Calculated properties

Crystal, Symmetry, System, Theory, Remark, Result, expt.
orthorhombic SmAlO3, -, -, optB86b-vdW, -, volume per atom 11 Å^3/atom, volume 10.46 Å³/atom (diffraction)
Ag8GeS6, Pna21, -, SCAN, it relaxed far from the starting structure, formation energy per atom -0.2 eV atom⁻¹, "formation enthalpy -310 kJ/mol (298 K, EMF)"
calcite-type FeBO3, -, -, r²SCAN+D4, -, theoretical energy gap 1.8 eV, -
inverse spinel CoGa2O4, "Imma, no. 74", on the r2SCAN+U structure, PBE0, -, theoretical direct band gap 3.35 eV, -